Calculated properties

Formula & Space group & Method & Volume [Å^3/atom] & measured \\
\hline
C1 Se1 Ta2 & P-6m2 & GGA-PBE & 14.5 & - \\
Au1 Cu1 Sn2 & P-6m2 & PET-OMat-S (machine-learned potential) & 21.6 & - \\
Cl1 Cs1 F1 Rb1 & P4mm & GGA-PBE & 35.6 & - \\
As2 S2 Se1 & I4_1md & r2SCAN+D3(BJ) & 28.8 & - \\
N2 O3 Rb2 Se3 & Pm & AM05 & 27.2 & - \\
ordered Zn0.25Cd0.75S0.75Se0.25 & Amm2 & PBE+D3 & 24.8 & - \\
Co1 Ge1 Pt1 Si1 & P2_1 & GGA-PBEsol & 13.3 & - \\
InAlSb2 & P-4m2 & PBE+D3(BJ) & 32.1 & - \\
Mo1 N2 Ti3 & Imm2 & MACE-MPA-0 (machine-learned potential) & 12.5 & - \\
ordered Cd0.75Zn0.25Te & Amm2 & GGA-PBEsol & 32.6 & - \\
Nb2 Sn6 V4 Y1 & C222 & GGA-PBEsol & 19.2 & - \\
HgMgSeTe & R3m & MACE-MPA-0+D3(BJ) (machine-learned potential) & 30.9 & - \\
N4 Nb3 Zr1 & Pm-3m & GGA-PBE & 11.1 & - \\
Ag1 Au4 In5 & Pm & DFT-LDA & 20.5 & - \\
FeB-type LaSi & - & GGA-PBEsol & 24.8 & volume = 25.16 Å³/atom (diffraction) \\
PtCo2Si6 & Immm & GGA-PBEsol & 13.5 & - \\
rock-salt LiCl & Fm-3m & r²SCAN & 16.7 & volume = 17.00 Å³/atom (diffraction) \\
Ga2 In1 P3 & Cmc2_1 & PET-MAD-S 1.6 (machine-learned potential) & 22.0 & - \\
CoNiIn2 & P4/mmm & SevenNet-l3i5 (machine-learned potential) & 15.6 & - \\
cubic perovskite YAlO3 & Pm-3m & GGA-PBE & 10.2 & YAlO3 (P63/mmc): volume = 12.34 Å³/atom (diffraction) \\
CoNiB2 & Amm2 & GGA-PBEsol & 7.7 & - \\
Nb1 S4 V1 & Cmmm & GGA-PBEsol & 18.2 & - \\
N3 Nb2 Ta1 & Amm2 & GGA-PBEsol & 10.6 & - \\
ordered CsBr0.5Cl0.5 & P4/mmm & MACE-MPA-0+D3(BJ) (machine-learned potential) & 37.6 & - \\